At the LDA level, Fe2Pd5Ni2Si (space group P4/mmm) shows an atomic volume of 12.7 A^3/atom.
At the r2SCAN level, UPd2Al3 (space group P6/mmm) (remark: not the ground state) shows an atomic volume of 17.7 A^3/atom.
At the r2SCAN level, Rb2AlGaS4 (space group C2) shows an atomic volume of 32.4 A^3/atom.
According to r2SCAN, YWN3 (space group C2/c) has an atomic volume of 15.2 A^3/atom.
At the PBEsol level, CdHg3Zn4Se8 (space group P3m1) shows an atomic volume of 25.4 A^3/atom.
According to r2SCAN+rVV10, Nb2MoAl7Co (space group Cm) has an atomic volume of 15.0 A^3/atom.
According to PBEsol, RbPrSe2 (space group R-3m) (+1.6% biaxial strain in the (10-10) plane) has an atomic volume of 32.3 A^3/atom. In the lab, unstrained RbPrSe2 (R-3m) shows a volume of 32.34 Å³/atom (153 K, diffraction).
At the r2SCAN level, NaAg3HfS4 (space group P-43m) shows an atomic volume of 25.3 A^3/atom.
At the PBEsol level, CaCuBi (space group Pnma) shows an atomic volume of 23.0 A^3/atom.
At the rVV10 level, ordered RhI2.5Br0.5 (space group Cm) shows an atomic volume of 32.3 A^3/atom.
At the HSE06+D3 level, CO2 (space group P4_2/mnm) (remark: doubtful: two programs disagree under rVV10) shows an atomic volume of 15.2 A^3/atom. In experiments on CO2 (Pa-3), the volume is 14.82 Å³/atom (150 K, diffraction).
At the PET-OMAD-S (machine-learned potential) level, Ni3In2Te2 (space group C2/m) (+1.5% biaxial strain in the (100) plane) shows an atomic volume of 19.2 A^3/atom.
According to r2SCAN, ordered GaP0.75As0.25 (space group I-42m) has an atomic volume of 20.8 A^3/atom.
At the PET-MAD-S 1.6 (machine-learned potential) level, LaAlS3 (space group R-3c) (-1.5% uniaxial deformation along [1-100]) shows an atomic volume of 20.5 A^3/atom.
At the MACE-MPA-0 (machine-learned potential) level, PbMg2Se2Te (space group Immm) (+1.5% uniaxial deformation along [001]) shows an atomic volume of 26.4 A^3/atom.
According to LDA, CoAu3In4 (space group P-3m1) has an atomic volume of 19.9 A^3/atom.